Simulation summary

formula	symmetry	case	lab value	theory	theoretical band gap [eV]
PbSn3O4	#99	atomically thin sheet, layer number N = 1	-	PBE+D3(BJ)	2.71
NaCrSe2(11-20) slab	#166	t_film = 7.4 Å	-	r2SCAN	0.42
Cs2InBiBr4Cl2	I4/mmm	-	-	HSE06	1.38
HfN(10-10) slab	#194	t_film = 5.4 Å	bulk HfN (Fm-3m): band gap = 0 eV (a metal, no gap)	LDA	0.00
WMoAl6	#2	-	-	PBE	0.00
Ga4Te2SeS	-	atomically thin sheet	-	HSE06	2.15
WSSe	#160	atomically thin sheet, layer number N = 1	WSSe (R3m): optical gap = 1.77 eV (film, 1 layer, 295 K, micro-photoluminescence peak)	PBE	1.79
wurtzite AlP	#186	-	AlP (F-43m): band gap = 2.5 eV	HSE06	2.70